Formula	Space group	System	Theory	Remark	Formation energy [eV/atom]	experiment
Sc3Zr	P6_3/mmc	-	HSE06	doubtful: it includes the strain energy of another functional's geometry	0.0	-
PuOF	P4/nmm	-	r2SCAN	doubtful: it includes the strain energy of another functional's geometry	-3.8	-
HfTi4C5	I4/m	-	r2SCAN	-	-1.0	-
TaMo2CN2	P-6m2	-	r²SCAN+SOC	doubtful: it includes the strain energy of another functional's geometry	-0.7	-
PdCu	R-3m	-	PBEsol	-	-0.1	PdCu (Pm-3m): formation enthalpy -25.3 kJ/mol
TaNb2C2	R-3m	-	r2SCAN	-	-0.7	-
PdCu4Zn5	P4/mmm	-	r2SCAN	-	-0.2	-
Hf2ZrSeTe5	P3m1	-	r²SCAN+D3(BJ)-ATM	-	-1.1	-
Nb6SeS3	Amm2	-	rev-vdW-DF2	-	-0.8	-
CaAgF4	I4_1/a	-	OFR2	doubtful: it includes the strain energy of another functional's geometry	-2.4	-
Cr3Si-type Nb3Al	-	-	HSE06	doubtful: it includes the strain energy of another functional's geometry	-0.3	formation enthalpy -77 kJ/mol, or -0.2 eV/atom (powder, 298 K, Knudsen effusion vapour pressure)
ZrGeSSe3	P1	-	rev-vdW-DF2	-	-0.8	-
Sc2Pd2Ge3	Cmcm	-	HSE06	doubtful: it includes the strain energy of another functional's geometry	-0.9	-
SrMgCu2Ga2	P-3m1	-	HSE06	doubtful: it includes the strain energy of another functional's geometry	-0.3	-
Ge6SnTe8	R-3	-	rev-vdW-DF2	-	0.0	-
Mg3HfTi2N6	C2/m	-	r2SCAN	-	-1.6	-
BiSbIn2O6	R3	-	r2SCAN	-	-1.6	-
LaPtAlSi2	I4mm	-	PBEsol	-	-0.9	-
Au2Cu3	R-3m	-	HSE06	doubtful: it includes the strain energy of another functional's geometry	0.0	-
BaNb2O6	Pbam	-	r²SCAN+D3(BJ)-ATM	-	-3.1	-
Li3TbBi2	P-3m1	-	MACE-MPA-0 (machine-learned potential)	-	-0.7	-
SbSe2	R-3m	2D slab, 1L	LDA	-	-0.1	-
Li2ReBr6	P-31m	sheet, 1 layer	r²SCAN+rVV10	not the ground state	-1.2	-
Zr2SeTe3	Pm	-	MS1	doubtful: it includes the strain energy of another functional's geometry	-1.0	-
MnGeTe3	R-3	-	rVV10	-	-0.1	-
Sb3SeS2	P1	-	PET-MAD-S 1.6 (machine-learned potential)	doubtful: it includes the strain energy of another functional's geometry	-0.1	-
Sc5RuPd4	P4/mmm	-	PBEsol	-	-0.9	-
BaIrO3	P6_3mc	-	mBEEF	doubtful: it includes the strain energy of another functional's geometry	-1.8	-
VPt4S3Se7	Cm	2D slab, 1L	r2SCAN	doubtful: it includes the strain energy of another functional's geometry	-0.5	-
Hf8C2N3	C2/m	-	TM	doubtful: it includes the strain energy of another functional's geometry	-1.2	-
Sr3CaCd4P6	Cm	-	r2SCAN	-	-0.9	-
Ba2SrTiAl2O9	P-3m1	-	MACE-MPA-0 (machine-learned potential)	-	-2.9	-